{"compound": "monoclinic Ca2PdSi", "space_group": "P21/m, no. 11", "method": "DFT-r2SCAN", "computed band gap Eg [eV]": 0.0}
{"compound": "hexagonal ScMg3B8", "space_group": "P6/mmm, no. 191", "method": "DFT-r2SCAN", "mass density [g cm⁻³]": 2.92, "ΔE vs. competing phases [meV/atom]": 7, "E_coh [eV/atom]": 5.25, "density of states at the Fermi level [per eV per atom]": 0.19}
{"compound": "hexagonal VSi2N4", "space_group": "P63/mmc, no. 194", "method": "r²SCAN+rVV10", "mass density [g cm⁻³]": 3.91, "ΔE vs. competing phases [meV/atom]": 93, "E_coh [eV/atom]": 6.04}
{"compound": "half-Heusler ZrCoSb", "method": "r²SCAN, quasi-harmonic to first order", "direction-averaged linear expansion coefficient αL(300 K) computed with the r2SCAN functional [×10⁻⁶ K⁻¹]": 7.8, "linear thermal expansivity α averaged from 300 K to 1000 K using the r2SCAN meta-GGA [×10⁻⁶ K⁻¹]": 8.2, "Grüneisen γ (300 K, r²SCAN)": 1.62, "thermal pressure coefficient αK_T at 300 K calculated with r²SCAN [MPa/K]": 3.36, "experimental value": "linear thermal expansion coefficient = 7.5 10⁻⁶/K (powder, 300 to 1073 K, high-temperature XRD in He)"}
{"compound": "K2InGaSn4", "space_group": "P21", "system": "(101) surface", "method": "r²SCAN+rVV10", "specific surface energy [J m⁻²]": 0.5}
{"compound": "Ca2CdBi2", "space_group": "Pnma", "method": "r²SCAN+rVV10", "lattice thermal conductivity along the a axis at 300 K from the Boltzmann transport equation with r2SCAN [W/(m K)]": 0.62, "κph(300 K) parallel to b from the Peierls–Boltzmann equation at the r²SCAN level [W/(m K)]": 0.99, "c-axis lattice thermal conductivity at 300 K from the Boltzmann transport equation with r2SCAN [W/(m K)]": 0.79, "phonon mean free path at 50% cumulative lattice thermal conductivity at 300 K (BTE, r2SCAN) [nm]": 25.1, "κL (avg., isotopically pure, 300 K, r2SCAN-BTE) [W/(m K)]": 0.81, "relative weight of four-phonon processes in the scattering of heat-conducting phonons at 300 K (r2SCAN Boltzmann transport) [%]": 16.4}
{"compound": "CsIn2SbAs", "space_group": "Pmmn", "method": "DFT-PBEsol", "phonon-limited resistivity along the most conductive direction at 300 K [micro-ohm cm]": 15.86, "ratio of the resistivity along the least conductive direction to that along the most conductive": 42.50, "Ziman resistivity ρe-ph at T = 77 K [micro-ohm cm]": 8.14, "temperature coefficient of resistivity (TCR) due to electron-phonon scattering at 300 K [% per K]": 0.341, "electron momentum relaxation time at 300 K (Drude model) [fs]": 10.5, "PBEsol plasma energy [eV]": 3.57}
{"compound": "orthorhombic Al2GeO5", "space_group": "Pnnm, no. 58", "method": "DFT-r2SCAN", "magnetization M [μB/atom]": 0.0}
{"compound": "hexagonal Cu3Ga", "space_group": "P63/mmc, no. 194", "method": "r²SCAN, Reuss's bound at 300 K", "bulk modulus in the Reuss approximation at T = 300 K from the r2SCAN meta-GGA [GPa]": 138.1}
{"compound": "hexagonal GeSb2Te4", "space_group": "R-3m", "system": "temperature: 600, bands: hse06, doping: 19", "method": "Boltzmann transport with scattering in proportion to the density of states (r²SCAN's bands fitted to HSE06's, with spin-orbit coupling)", "thermoelectric power for 10¹⁹ electrons/cm³ at 600 K in the DOS scattering model [μV K⁻¹]": -109, "Seebeck coefficient at 600 K and a hole concentration of 10¹⁹ cm⁻³ (scattering rate proportional to the DOS) [μV K⁻¹]": 91}
{"compound": "hexagonal Nb5N6", "space_group": "P63/mcm, no. 193", "method": "DFT-PBEsol", "magnetization M [μB/atom]": 0.0}
{"compound": "rhombohedral Sr4HfO6", "space_group": "R-3c, no. 167", "method": "DFT-r2SCAN", "magnetization M [μB/atom]": 0.0}
{"compound": "Mn2FeN3", "space_group": "I4/mmm", "system": "(116) surface", "method": "DFT-r2SCAN", "E_vac − EF [eV]": 4.0}
{"compound": "Sr4Bi3Br", "space_group": "Pm-3m", "method": "r²SCAN+rVV10", "difference in %R between polarizations (λ = 555 nm) [points]": 0}
{"compound": "Cu11Zn3GeS15", "space_group": "Cm", "method": "DFT-r2SCAN", "atomic volume [Å³ per atom]": 18}
{"compound": "delafossite silver indium oxide", "space_group": "R-3m, no. 166", "method": "DFT-r2SCAN", "ΔEf [eV/atom]": -1.2}